{"formula": "Cs2YAgF6", "sg": "Fm-3m", "case": "+1.5% biaxial strain in the (110) plane", "xc": "WC", "remark": "doubtful", "mh* (harmonic average over directions) [mₑ]": 2.250}
{"formula": "Li₂PbSn", "sg": "P4/mmm, No. 123", "case": "uniaxial strain ∥ [110]: +3%, transverse dimensions constant", "xc": "MACE-MPA-0 (machine-learned potential)", "lowest zone-centre optic mode frequency (negative when imaginary) [cm⁻¹]": -27.38}
{"formula": "SrGa₂ (strontium digallide)", "sg": "P6/mmm, No. 191", "case": "-1.5% axial strain in the [11̄00] direction", "xc": "PBEsol", "computed energy band gap [eV]": 0.00}
{"formula": "CeSn₃", "sg": "Pm3̄m, No. 221", "xc": "r2SCAN", "remark": "doubtful", "mean carrier speed at the Fermi energy [10⁵ m/s]": 3.043}
{"formula": "ordered Hf₀.₅Ti₁.₅N", "sg": "Amm2, No. 38", "case": "+1% axial strain in the [010] direction", "xc": "RPBE", "V/N [Å^3/atom]": 13.6}
{"formula": "Cs₂SiF₆ (cesium hexafluorosilicate)", "sg": "Fm3̄m, No. 225", "xc": "PBE0@PBE", "computed energy band gap [eV]": 10.23}
{"formula": "W5S6Se4", "sg": "Cm", "case": "-1.6% biaxial strain in the (001) plane", "xc": "HSE06@PBE", "computed energy band gap [eV]": 1.40}
{"formula": "ZrN (zirconium nitride)", "sg": "P6₃/mmc, No. 194", "case": "under biaxial strain of +3% in the (0001) plane", "xc": "PBE", "density of electronic states g(E) within roughly 0.2 eV on either side of the Fermi level [states/eV per atom]": 0.248}
{"formula": "HfV", "sg": "R-3m", "xc": "MACE-MPA-0 (machine-learned potential)", "ΔHf [eV/atom]": 0.36}
{"formula": "FeSe (iron selenide)", "case": "sheet, +0.8% in-plane biaxial strain", "xc": "PBE", "remark": "doubtful", "lowest zone-centre optic mode frequency (negative when imaginary) [cm⁻¹]": 146.7}
{"formula": "InN (indium nitride)", "case": "+0.75% axial strain in the [11̄00] direction", "xc": "PET-OMat-S (machine-learned potential)", "lowest zone-centre optic mode frequency (negative when imaginary) [cm⁻¹]": 87.47}
{"formula": "Na₂LiFeF₆", "sg": "P3̄m1, No. 164", "xc": "PBE", "remark": "doubtful", "mh* (harmonic average over directions) [mₑ]": 6.308}
{"formula": "Zn4SeTe3", "sg": "R3m", "case": "-1.5% uniaxial strain along [0001]", "xc": "Stillinger-Weber (force field)", "V/N [Å^3/atom]": 26.7}
{"formula": "Ti2VMoN2", "sg": "Imm2", "xc": "LDA", "density of electronic states g(E) within roughly 0.2 eV on either side of the Fermi level [states/eV per atom]": 0.728}
{"formula": "InBPAs", "sg": "Pmm2, No. 25", "xc": "PBEsol", "V/N [Å^3/atom]": 18.7}
{"formula": "TiTa2W3", "sg": "P2/m", "case": "+1.2% biaxial strain in the (100) plane", "xc": "optB88-vdW", "V/N [Å^3/atom]": 16.9}
{"formula": "ordered Zr₀.₅Ti₀.₅FeH", "sg": "Amm2, No. 38", "xc": "PBEsol", "net magnetic moment μ [Bohr magnetons per atom]": 0.00}
{"formula": "ZnTe (zinc telluride)", "experimental value": "volume = 28.22 Å³/atom (diffraction)", "xc": "PBEsol", "V/N [Å^3/atom]": 27.9}
{"formula": "ordered Ge₀.₇₅Si₁.₂₅C", "sg": "Pm, No. 6", "case": "+2.4% equibiaxial strain in (100), other strain components zero", "xc": "r2SCAN", "density of electronic states g(E) within roughly 0.4 eV on either side of the Fermi level [states/eV per atom]": 0.153, "mean biaxial stress (tension positive) [GPa]": 5.901}
{"formula": "MoW₂O₉", "sg": "Cmmm, No. 65", "case": "+1.5% axial strain in the [001] direction", "xc": "PBEsol", "V/N [Å^3/atom]": 15.1}
{"formula": "Ru₄IrCu₃Al₆", "sg": "Amm2, No. 38", "case": "sheared by +3% between the [001] and [010] axes", "xc": "r2SCAN", "density of electronic states g(E) within roughly 0.4 eV on either side of the Fermi level [states/eV per atom]": 0.452, "strain energy [meV atom⁻¹]": 2.237, "shear stress τ [GPa]": 1.793}
{"formula": "SnSi5C6", "sg": "P3m1", "case": "-3.6% biaxial strain in the (10-10) plane, other dimensions held", "xc": "GFN1-xTB (tight binding)", "mh* (harmonic average over directions) [mₑ]": 1.231, "strain energy [meV atom⁻¹]": 50.23, "mean biaxial stress (tension positive) [GPa]": -20.85}
{"formula": "ordered Hf₀.₂Zr₀.₈O₂", "sg": "I4/m, No. 87", "case": "under biaxial strain of +0.5% in the (100) plane", "xc": "PBE", "remark": "without LO-TO splitting", "highest phonon wavenumber at q = 0 (without LO–TO splitting) [cm⁻¹]": 634}
{"formula": "WTe₂ (tungsten ditelluride)", "case": "sheet", "xc": "PBEsol", "vacuum work function [eV]": 4.43}